Pb2V2O5(SeO3)2 [P-1, #2] was studied in PBE+D3, where its enthalpy of formation equals -1.58 eV per atom.
Within PBE, FeB-type ThSi is found to have a V/N of 24.3 Å³ per atom. When ThSi (Pnma) is measured, the volume is 24.08 Å³/atom (diffraction).
alpha-PbAlO(BO3) was studied in r2SCAN, Reuss's bound, as under hydrostatic pressure, where its incompressibility equals 78 GPa.
Pb2(VO)3(SeO3)5 [Pnma, #62] was studied in RPBE (remark: it relaxed far from the starting structure), where its V/N equals 17.1 Å³ per atom. Experiment gives it a volume of 14.74 Å³/atom (293 K, diffraction).
Within revPBE, rhombohedral KIO3 [R3m] (remark: it relaxed far from the starting structure; of the electrons alone, at long wavelengths) is found to have an optical index n of 1.70 and a refractive index anisotropy (Δn) of 0.109. When KIO3 (triclinic, P1) is measured, the refractive index is 1.8343 (single crystal, at 589 nm, greatest principal value, 298 K).
YCl3 [C2/m, #12] was studied in B3LYP (remark: it relaxed far from the starting structure), where its lattice parameter along the a axis equals 7.063 angstrom, its unit cell dimension b equals 12.234 angstrom, its lattice constant c equals 9.918 angstrom and its angle between the a and c axes equals 103.94 °. In experiments on YCl3 (C2/m), a = 6.92, b = 11.94, c = 6.44 Å (diffraction, on the paper's own axes).
Within HSE06 with spin-orbit coupling, PbCu2O2 [C2/c, #15] (structure relaxed at the r²SCAN level) is found to have a computed VBM–CBM gap of 1.47 eV. In experiments on it, the band gap is 1.7 eV (powder, optical measurement).
monoclinic Cu2GeS3 [Cc] was studied in HSE06+D3, where its enthalpy of formation equals -0.42 eV per atom. Experiment gives Cu2GeS3 (Cc) a formation enthalpy of -213.7 kJ/mol (298 K, EMF with Cu4RbCl3I2 solid electrolyte).
Within rev-vdW-DF2, CoSb3 skutterudite is found to have a lattice parameter along the a axis of 9.079 angstrom. When CoSb3 (Im-3) is measured, a = 9.037 Å (skutterudite, 298 K).
Within B3LYP, CaSiN2 [Pbca] is found to have a computed direct band gap of 5.13 eV. When CaSiN2 (Pbca) is measured, the optical gap is 4.16 eV (orthorhombic, powder, diffuse reflection spectrum).
CaIrO3 [Cmcm] was studied in optB88-vdW, where its lattice parameter along the a axis equals 3.196 angstrom, its unit cell dimension b equals 9.795 angstrom and its lattice constant c equals 7.319 angstrom. Experimentally, it has a = 3.147, b = 9.866, c = 7.302 Å (diffraction, on the paper's own axes).
orthorhombic NaBF4 was studied in r2SCANh, where its enthalpy of formation equals -3.22 eV per atom. Experimentally, NaBF4 (Cmcm) has a formation enthalpy of -1843.5 kJ/mol (298 K).
C15 YbAl2 was studied in MS2, where its enthalpy of formation equals -0.47 eV per atom.
Within rev-vdW-DF2, B1 LiBr is found to have an enthalpy of formation of -1.61 eV per atom. Experiment gives it a formation enthalpy of -83.9 kcal/mol, or -1.82 eV/atom (NaCl type, 298 K).
Within HSE06+D3, Reuss's bound, as under hydrostatic pressure, tetragonal perovskite BaTiO3 is found to have an incompressibility of 138 GPa. In the lab, it shows a bulk modulus of 177 GPa (tetragonal, polycrystal, 293 K).
Within PBE, AlB2-type TaB2 is found to have a longitudinal wave velocity vl of 6.82 km/s, a transverse acoustic velocity of 4.01 km/s and a ΘD of 629 K. As measured, TaB2 (P6/mmm) has a Debye temperature of 545 K.
Within r2SCANh, CsLiSO4 [Pnma, #62] is found to have an enthalpy of formation of -2.07 eV per atom.
Within AM05, PbVO3Cl [Pnma] is found to have a V/N of 16.6 Å³ per atom.
Within LDA, EuIn2As2 [P6_3/mmc, #194] is found to have a spin magnetic moment of Eu of 6.75 Bohr magnetons.
RbTi2(PO4)3 [R-3c] was studied in r2SCANh, where its computed direct band gap equals 4.16 eV.
YbCl2 [Pbca, #61] was studied in HSEsol, where its V/N equals 24.8 Å³ per atom. Experiment gives it a volume of 25.61 Å³/atom (diffraction).
Within revTPSS, PbB4O7 [Pmn2_1, #31] is found to have a lattice parameter along the a axis of 10.865 angstrom, a unit cell dimension b of 4.468 angstrom and a lattice constant c of 4.255 angstrom. Measurements on it find a = 10.86, b = 4.463, c = 4.251 Å (293 K, diffraction, on the paper's own axes).
Within BEEF-vdW, SrBi2O6 [P-31m, #162] is found to have an enthalpy of formation of -1.39 eV per atom.
LuNi2B2C [I4/mmm] was studied in r2SCANh, where its incompressibility equals 205 GPa.
Nd3Ni13B2 [P6/mmm, #191] was studied in revPBE (remark: in its own antiferromagnetic order; 4f moments left out), where its magnetization M equals 0.00 Bohr magnetons per atom. Measurements on Nd3Ni13B2 (phase not stated) find a saturation moment per atom of 0.381 μB (4.2 K, at 9 T).
Within AM05, ilmenite FeTiO3 [R-3] is found to have an incompressibility of 197 GPa. In the lab, FeTiO3 (R-3) shows a bulk modulus of 170 GPa (ilmenite, 298 K).
B1 YN was studied in rev-vdW-DF2, where its lattice parameter along the a axis equals 4.884 angstrom. In the lab, YN (Fm-3m) shows a = 4.894 Å (powder).
HfMo2 [Fd-3m, #227] was studied in HSEsol, where its V/N equals 17.4 Å³ per atom. Experiment gives it a volume of 17.90 Å³/atom (diffraction).
La4FeSb2S10 [Pbcm] (on the HSE06 structure) was studied in mTASK, where its computed direct band gap equals 1.17 eV.
Within RPBE, beryl (Be3Al2Si6O18) is found to have a V/N of 12.2 Å³ per atom. Experiment gives it a volume of 11.63 Å³/atom (diffraction).
Within PBE, cubic Fe3O4 (remark: without LO-TO splitting) is found to have a highest optical phonon frequency at Γ of 599 cm-1. As measured, Fe3O4 (Fd-3m) has a highest zone-centre phonon of 668 cm⁻¹ (cubic inverse spinel, single crystal, Raman spectroscopy).
Within PBEsol, gamma′-Ni3Al [Pm-3m, #221] is found to have a spin magnetic moment of Ni of 0.26 Bohr magnetons. Measurements on Ni3Al (Pm-3m) find an ordered moment of 0.075 μB (cubic Cu3Au type (L1_2), for Ni, magnetisation).